Crystal; Space group; System; Theory; Remark; Result; measured
cubic SrAg5; F-43m, No. 216; -; r2SCAN meta-GGA; -; mean atomic volume 20.9 Å³ per atom; SrAg5 (P6/mmm): volume 21.29 Å³/atom (diffraction)
MgCdHg2SeTe3; Cm; -; r2SCAN meta-GGA; -; mean atomic volume 33.4 Å³ per atom; -
orthorhombic ZrMo2C; Cmmm, No. 65; -; PET-OMat-S (machine-learned potential); -; ΔE_f -0.23 eV per atom; -
tetragonal LaVO4; I4_1/a, No. 88; initialized in the I41/a phase; HSE06 hybrid DFT; -; calculated lowest direct band-gap energy E_dir 4.732 eV; -
monoclinic Ir4Cd4AlB; C2/m, No. 12; -; r2SCAN meta-GGA; -; "density ρ 12.59 g/cm^3; avg. NN distance r_NN 2.397 Å; lattice parameter along the a axis 6.557 Å; unit-cell parameter b 8.600 Å; cell parameter along the c axis 6.554 Å; angle β between the conventional lattice vectors a and c 116.3 deg"; -
hexagonal ordered LiSrP0.5Sb0.5; P-6m2, No. 187; -; r2SCAN meta-GGA; -; electron effective mass m* 0.42 m₀; -
triclinic CsBr3; P-1, No. 2; -; optB86b-vdW; doubtful: it includes the strain energy of another functional's geometry; ΔE_f -1.23 eV per atom; CsBr3 (Pnma): formation enthalpy -432.6 kJ/mol (298.15 K, National Bureau of Standards evaluation of measurements)
CsBeBr3; Cmc21; -; G0W0+BSE; -; n at 589 nm including e–h interaction 1.715; -